Calculated properties

- ScAlN2 (space group R-3m): r2SCAN ΔE_f -1.72 eV per atom
- Ni6Pa2O11 (space group I4/mmm): r2SCAN+U ΔE_f -2.17 eV per atom
- TaPO2N2 (space group Cmcm): r2SCAN+rVV10 ΔE_f -1.78 eV per atom
- Pu2RuPd (space group P4/mmm): PBE ΔE_f -0.28 eV per atom
- LiBaTaO4 (space group I-4): r2SCAN ΔE_f -2.99 eV per atom
- Y7Pt3 (space group P63mc): PBE ΔE_f -0.83 eV per atom
- La2EuO3I3 (space group Pmmn): r2SCAN ΔE_f -2.87 eV per atom
- Mg7Ag13 (space group Imm2): r2SCAN ΔE_f -0.11 eV per atom
- Mn2SiN3 (space group Cc): r2SCAN ΔE_f -0.82 eV per atom
- FeZrF6 (space group R-3): r2SCAN ΔE_f -3.39 eV per atom
- gamma′-Pt3Al: r2SCAN ΔE_f -0.72 eV per atom; vs experiment: Pt3Al (P4/mbm): formation enthalpy = -280 kJ/mol (quoted from the de Boer 1988 and Pretorius 1991 compilations)
- CsMnCrF6 (space group Imma): r2SCAN+U ΔE_f -3.09 eV per atom
- CdSnSeBr2 (space group Cmcm): r2SCAN+rVV10 ΔE_f -0.81 eV per atom
- BaCrAs2 (space group Imm2): PBE ΔE_f -0.60 eV per atom
- NaHg2AsBr2 (space group I-42d): r2SCAN+rVV10 ΔE_f -0.72 eV per atom
- Ba4PbBiO8 (space group P2/m): r2SCAN ΔE_f -2.15 eV per atom